Calculated properties

We ran DFT-r2SCAN on Li2BaAsP (I4mm) and found that its volume is 21.0 Å³/atom.

When rhombohedral In3Na4S8Sc (R-3m, no. 166) is calculated with DFT-r2SCAN, the volume is 20.8 Å³/atom.

We ran DFT-r2SCAN on tetragonal HfIn5Rh (P4/mmm, no. 123) and found that its volume is 21.5 Å³/atom.

We ran DFT-r2SCAN on La2RhAgAu (P21/m) and found that its volume is 24.6 Å³/atom.

When SrScIn2 (Pmma) is calculated with DFT-r2SCAN, the volume is 27.1 Å³/atom.

We ran DFT-r2SCAN on AgZn4Ga (C2/m) and found that its volume is 15.6 Å³/atom.

When tetragonal AuPdSc (I4mm, no. 107) is calculated with DFT-r2SCAN, the volume is 17.6 Å³/atom.

We ran r2SCAN+U on MnFeTi2O6 (P1) and found that its volume is 10.8 Å³/atom.

We ran r2SCAN+rVV10 on Hg3ReF6 (C2/m) and found that its volume is 16.3 Å³/atom.

We ran r2SCAN+rVV10 on monoclinic ordered CsBa0.5Sr0.5Br3 (P2_1/c, no. 14) and found that its volume is 41.9 Å³/atom.

We ran DFT-r2SCAN on cubic CaPd4Si12 (Im-3, no. 204) and found that its volume is 17.2 Å³/atom.

We ran r2SCAN+rVV10 on tetragonal Am5NaSe8 (I-4, no. 82) and found that its volume is 24.2 Å³/atom.

When monoclinic C2CsO2 (C2/m, no. 12) is calculated with DFT-r2SCAN, the volume is 18.9 Å³/atom.

Measurements on Tl2Ba2CuO6 (Cmce) find a volume of 15.87 Å³/atom (diffraction). When Tl2Ba2CuO6 (Cmce) is calculated with DFT-r2SCAN, the volume is 16.1 Å³/atom.

We ran DFT-r2SCAN on FeCo7 (Cmmm) and found that its volume is 10.9 Å³/atom.

We ran DFT-r2SCAN on Ag2CoV2S6 (C2/m) and found that its volume is 19.3 Å³/atom.

When SrAu2Sn2 (I4/mmm) is calculated with DFT-r2SCAN, the volume is 25.6 Å³/atom.

When orthorhombic Ba3GaGe2In (Imm2, no. 44) is calculated with DFT-r2SCAN, the volume is 33.0 Å³/atom.

We ran DFT-r2SCAN on trigonal ordered Zr0.5Ti1.5C (P-3m1, no. 164) and found that its volume is 14.4 Å³/atom.

We ran DFT-r2SCAN on tetragonal InNb2Zn (I4/mmm, no. 139) and found that its volume is 17.7 Å³/atom.

We ran r2SCAN+U on Fr2WF6 (I4/mmm) and found that its volume is 22.5 Å³/atom.

When orthorhombic CsNpS5Sc (Cmcm, no. 63) is calculated with r2SCAN+rVV10, the volume is 25.5 Å³/atom.

We ran DFT-r2SCAN on K2PdTe3O12 (R-3m) and found that its volume is 14.2 Å³/atom.

When ZnAl2 (P-3m1) is calculated with DFT-r2SCAN, the volume is 15.5 Å³/atom.